Within PBE0, thortveitite-type In2Si2O7 is found to have a static relative permittivity of 8.6.
Tb2Te3 (Fddd, No. 70) was studied in HSE06, where its formation enthalpy equals -1.68 eV per atom.
Within r2SCAN, Ba2PdGa7 (P4mm, No. 99) is found to have a D_calc of 6.51 g/cm³, an E_compound − E_competing phases of 10 meV atom⁻¹, an atomisation energy per atom of 3.36 eV per atom and an electronic density of states at the Fermi level N(EF) of 0.37 per eV per atom.
BaSb2O6 (P-31m, No. 162) was studied in r2SCAN, where its BTE-calculated LTC along the a axis at 300 K using r2SCAN equals 10.60 W/m-K, its b-axis κl at T = 300 K obtained by solving the BTE with the r²SCAN functional equals 10.60 W/m-K, its κL,c(300 K) from DFT (r2SCAN) + phonon BTE equals 3.93 W/m-K, its mean free path above which phonons carry half of the heat at 300 K (Boltzmann transport, r²SCAN) equals 24.5 nm, its average LTC at 300 K excluding isotope scattering, from r2SCAN Boltzmann transport calculations equals 8.44 W/m-K and its 4ph scattering rate Γ_4ph normalised by the total rate for heat-carrying modes at 300 K (BTE with r2SCAN force constants) equals 6.7 %.
Ge2Sb2Se5 (P-3m1, No. 164) was studied in rev-vdW-DF2, where its volume per atom equals 25.1 Å3/atom.
Experiment gives Tl2Hg3Te4 (C2/c) an optical gap of 0.9 eV (at an unstated temperature). Tl2Hg3Te4 (C2/c, No. 15) was studied in r²SCAN+rVV10, where its calculated E_gap equals 0.96 eV.
PrPd2Ga3 (P6/mmm, No. 191) was studied in Meep, on r²SCAN, where its WGP extinction ratio at 365 nm equals 24.8 dB and its transmission of the wire grid at 365 nm equals 65 %.
Sc2RuRh (Fm-3m, No. 225) was studied in r2SCAN, where its formation enthalpy equals -0.85 eV per atom.
Within HSE06, Na2CuAs (Cmcm, No. 63) is found to have a calculated E_gap of 1.28 eV.
SrCaCu2O4 (P4/mmm, No. 123) was studied in r²SCAN+U, where its D_calc equals 5.32 g/cm³ and its E_compound − E_competing phases equals 12 meV atom⁻¹.
Within r2SCAN, VW2MnB4 (Imm2, No. 44) is found to have a compression modulus of 302 GPa.
Within r²SCAN+rVV10, PtSbTe (P213) is found to have a formation enthalpy of -0.43 eV per atom.